Simulation summary

With DFT (PBEsol), we obtain for CsCoCl3 [P6_3/mmc, no. 194] (at 1 GPa) a V/N of 24.1 Å3/atom. As measured, CsCoCl3 (P63/mmc) at ambient pressure has a volume of 27.09 Å³/atom (diffraction). With GFN1-xTB (tight binding), we obtain for Co2NiSi6 [P-3m1, no. 164] (-1.5% biaxial strain in the (0001) plane) a V/N of 13.8 Å3/atom. Calculations on Ti2NbVN4 [Pmmm] (-3% biaxial strain in the (001) plane) with DFT (PBEsol) yield a V/N of 9.1 Å3/atom. With r2SCAN meta-GGA, we obtain for Ga3AlP2As2 [Amm2, no. 38] (-2.4% uniaxial strain along [010]) (remark: doubtful: it includes the strain energy of another functional's geometry) a strain energy of 2.050 meV atom⁻¹. With DFT-LDA, we obtain for γ-CuBr (+1.6% uniaxial strain along [110]) (remark: doubtful: the cell may not be fully relaxed) a V/N of 20.9 Å3/atom. In the lab, unstrained CuBr (F-43m) shows a volume of 23.03 Å³/atom (diffraction). With DFT (PBEsol), we obtain for ordered CdS0.6Se0.4 [R3m, no. 160] an E_form of -0.59 eV per atom. With DFT (PBE), we obtain for Sr2MgReS6 [Fm-3m, no. 225] (started as Fm-3m) a V/N of 22.3 Å3/atom. With SCAN, we obtain for Fe3CoB4 [Imm2, no. 44] (+1% uniaxial strain along [100]) a V/N of 7.9 Å3/atom. With MACE-MPA-0+D3(BJ) (machine-learned potential), we obtain for ordered NaCl0.5Br0.5 [R-3m, no. 166] a V/N of 23.8 Å3/atom. Calculations on Sc2Ge2S5 [P-3m1] with revPBE (remark: doubtful: it includes the strain energy of another functional's geometry) yield an E_form of -1.05 eV per atom. With r2SCAN meta-GGA, we obtain for Ta5VN6 [P-62m, no. 189] an E_form of -1.34 eV per atom. Calculations on TiMoCN [R3m, no. 160] (on the lattice of TiZrCN) with AM05 yield an electronic DOS in a window of about ±0.2 eV centered on the Fermi energy of 0.461 states/eV per atom and an average vF of 4.338 10⁵ m/s. Calculations on ScVS2Se2 [P3m1, no. 156] with r2SCAN+rVV10 yield an electronic DOS in a window of about ±0.2 eV centered on the Fermi energy of 0.267 states/eV per atom, a spin polarisation near the Fermi level of 14.69 % and a maximum spin magnetic moment on a single atom of 0.938 μB. Calculations on Sr2NCl [R-3m, no. 166] (+2% biaxial strain in the (0001) plane, other dimensions held) with HSE06@PBE yield a calculated Eg^dir of 3.068 eV. With LAK, we obtain for MnRh2Lu [Fm-3m, no. 225] a magnetic moment per atom of 1.11 μ_B/atom. With DFT (PBEsol), we obtain for CoTi [P-3m1, no. 164] an electronic DOS in a window of about ±0.2 eV centered on the Fermi energy of 1.353 states/eV per atom, a spin polarisation near the Fermi level of -41.68 % and a maximum spin magnetic moment on a single atom of 1.809 μB. With GFN1-xTB (tight binding), we obtain for ordered Hf0.25Ti0.75O2 [C2/m, no. 12] (+3% biaxial strain in the (100) plane, other dimensions held) a calculated Eg^dir of 1.372 eV. Calculations on LiCuMn2O4 [P-1] (-2.4% biaxial strain in the (001) plane) with DFT (PBE) yield a magnetic moment per atom of 1.00 μ_B/atom. With PET-MAD-S 1.6 (machine-learned potential), we obtain for In2Ga2S3Se [Pm, no. 6] an E_form of -0.67 eV per atom. Calculations on Co2PdNi3 [P3m1, no. 156] (-3% biaxial strain in the (0001) plane) with DFT-LDA yield an electronic DOS in a window of about ±0.2 eV centered on the Fermi energy of 1.154 states/eV per atom, a spin polarisation near the Fermi level of -69.86 % and a maximum spin magnetic moment on a single atom of 1.672 μB. Calculations on HfZrVN3 [Imm2, no. 44] (+2% biaxial strain in the (001) plane, other dimensions held) with DFT (PBEsol) yield a magnetic moment per atom of 0.23 μ_B/atom. Calculations on Hf2CoRu3Si4 [C222] with MACE-MPA-0 (machine-learned potential) yield a lowest zone-center optical phonon frequency (negative if imaginary) of -32.54 cm^-1. Calculations on Mn2Fe2PdNi3 [Pmmm, no. 47] with DFT (PBEsol) yield an electronic DOS in a window of about ±0.2 eV centered on the Fermi energy of 1.109 states/eV per atom, a spin polarisation near the Fermi level of -43.92 % and a maximum spin magnetic moment on a single atom of 3.208 μB. With DFT-LDA, we obtain for TaTi3Si4 [Pmmm, no. 47] (-2.4% biaxial strain in the (100) plane) a maximum distance from Ta to its first-shell neighbors of 2.790 Å and a strain along the (100) plane normal of 2.647 %.